Benchmark for SrPb (Cmcm)

Volume
- calculated, GGA-PBE: 37.42 Å³/atom
- calculated, PET-MAD-S 1.6 (machine-learned potential): 36.77 Å³/atom
- calculated, r²SCAN: 36.53 Å³/atom
- calculated, PET-OMat-S (machine-learned potential): 37.55 Å³/atom
- calculated, WC: 35.49 Å³/atom
- calculated, PBE+D3: 36.8 Å³/atom
- calculated, GGA-PBEsol: 35.41 Å³/atom
- calculated, PET-OMAD-S (machine-learned potential): 35.4 Å³/atom
- calculated, r²SCAN+rVV10: 35.81 Å³/atom
- calculated, LAK: 38.76 Å³/atom
- calculated, MACE-MPA-0 (machine-learned potential): 37.2 Å³/atom
- calculated, LDA: 33.88 Å³/atom
- lab: 35.66 Å³/atom (diffraction)